First-principles data

La3NbO7 in Cmcm, +1.6% uniaxial strain along [010] | MACE-MPA-0 (machine-learned potential) | volume 15.4 Å³ per atom [observed: unstrained La3NbO7 (Cmcm): volume = 15.01 Å³/atom (diffraction)]
C17H10FN3O2 in P-1, at 3 GPa | HSE06+D3(BJ) (remark: doubtful: the cell isn't fully relaxed) | volume 8.5 Å³ per atom [observed: C17H10FN3O2 (P-1) at ambient pressure: volume = 10.26 Å³/atom (293 K, diffraction)]
WSSe in Pm | GFN1-xTB (tight binding) (remark: doubtful: it relaxed to a cell whose proportions differ from the given one's by over 8%) | volume 17.9 Å³ per atom
W2CoPtNi2 in P4mm | PET-OMat-S (machine-learned potential) | volume 13.3 Å³ per atom
B8 BaO, -1% biaxial strain in the (10-10) plane | r²SCAN+D4 | volume 20.1 Å³ per atom
MnGeO3 ilmenite | r2SCAN meta-GGA | volume 10.4 Å³ per atom [observed: MnGeO3 (Pbca): volume = 12.20 Å³/atom (diffraction)]
GeC in P-4m2 | GFN1-xTB (tight binding) | volume 13.2 Å³ per atom
InScBi in P4/nmm | DFT-LDA | volume 25.2 Å³ per atom